Simulation summary

We ran r2SCAN meta-GGA on trigonal ScCuTe2(11-20) surface (P3m1) (film 6.4 angstroms in thickness) and found that its conduction band minimum below the vacuum level is 4.31 eV.
When tetragonal SnGeTe2(110) surface (P4/mmm) (film 6.1 angstroms in thickness) is calculated with DFT-LDA, the ionisation energy is 4.15 eV.
When GdYGe2 (Amm2) is calculated with r2SCAN meta-GGA, the magnetic moment per atom is 1.85 μ_B/atom.
When hexagonal CrSi2 is calculated with DFT (PBEsol) (remark: doubtful: it includes the strain energy of another functional's geometry), the E_f is -0.45 eV per atom. Measurements on it find a formation enthalpy of -100.4 kJ/mol, or -0.3469 eV/atom (C40, 298 K).
We ran HSE06@PBE on rhombohedral InGaS3(11-20) surface (R3c) (film 12.7 angstroms in thickness) and found that its ionisation energy is 7.30 eV.
We ran DFT (PBEsol) on WZ AlAs and found that its volumetric mass density is 3.686 g/cm^3 and its average distance from Al to its 4 nearest neighbors is 2.461 Å. When AlAs (zincblende, F-43m) is measured, the density is 3.76 g/cm³.
We ran MACE-MPA-0 (machine-learned potential) on rhombohedral Sr2LaRuO6 (R-3) and found that its bulk elastic modulus is 115 GPa.
When orthorhombic Cs2ZrPAs(100) surface (Immm) (film 7.8 angstroms in thickness) is calculated with DFT (PBE), the WF is 2.85 eV.
We ran DFT-LDA on an O_N center in tetragonal Hf4CN2 (I4/mmm) (substituted fraction x = 1/10) and found that its substitution energy is -1.60 eV.
When orthorhombic RuIrO4 (Cmmm) is calculated with DFT (PBEsol), the Debye temperature Θ_D from the average sound velocity is 503.0 K.
We ran r2SCAN meta-GGA on orthorhombic InGa2As3(010) surface (Imm2) (film 12.5 angstroms in thickness) and found that its calculated band gap is 1.00 eV.
When tetragonal Mn2Sb (P4/nmm) is calculated with RPBE (remark: not the ground state), the calculated band gap is 0.00 eV.
We ran SevenNet-0 (machine-learned potential) on a neutral Va_Cs center in beta-pyrochlore CsOs2O6 (36-atom supercell, elemental reference states) and found that its formation enthalpy is 3.18 eV.
We ran r2SCAN meta-GGA on a neutral Si vacancy in fluorite-type CoSi2 (Fm-3m) (24-atom cell, Co-rich) and found that its formation enthalpy is 2.08 eV.
When monoclinic GaAl5As6(100) surface (C2/m) (film 20.0 angstroms in thickness) is calculated with DFT (PBE), the mean nearest-neighbour distance is 2.606 Å, the distance between the top and bottom atomic planes of the slab is 18.70 Å and the shortest interatomic distance d_min is 2.510 Å.
We ran DFT (PBE) on TiRuNiAl (P4mm) and found that its volume is 13.6 A^3/atom.
When Sn2SSe (P21/m) is calculated with rev-vdW-DF2, the lattice parameter along the a axis is 4.411 Å, the lattice constant b is 4.112 Å, the c lattice constant is 11.45 Å, the volumetric mass density is 5.571 g/cm^3, the mean nearest-neighbour distance is 2.700 Å and the β (conventional cell) is 90.02 °.
When rhombohedral NaBiS2(11-20) surface (R-3m) (film 8.0 angstroms in thickness) is calculated with HSE06@PBE, the calculated band gap is 2.51 eV. As measured, NaBiS2 (alloy, Fm-3m) has a band gap of 1.4 eV (nanostructure, optical absorption).
When a nanosheet of WTe2 (at an in-plane biaxial strain of +2%) is calculated with MS2, the conduction band minimum below the vacuum level is 3.93 eV.
We ran DFT (PBE) on monoclinic Al3BP4 (Cm) and found that its lattice parameter along the a axis is 13.86 Å, its lattice constant b is 3.703 Å and its c lattice constant is 6.487 Å.
When rhombohedral RbSbF6(11-20) surface (R-3) (film 7.7 angstroms in thickness) is calculated with HSEsol, the ionisation energy is 11.51 eV.
When the (11-20) surface of CaCd2As2 (P-3m1) (4.5 Å film) is calculated with DFT (PBE), the mean nearest-neighbour distance is 2.744 Å, the distance between the top and bottom atomic planes of the slab is 2.549 Å and the shortest interatomic distance d_min is 2.692 Å.
When Zr substituting for Hf (next to 6 Se) in HfSeS (P-3m1) (1 in 12) is calculated with MACE-MPA-0+D3(BJ) (machine-learned potential), the substitution energy is 0.08 eV.
When Ba2SrCaTi4O12 (I4/mmm) is calculated with rigid-ion Morse (force field), the bulk elastic modulus is 167 GPa.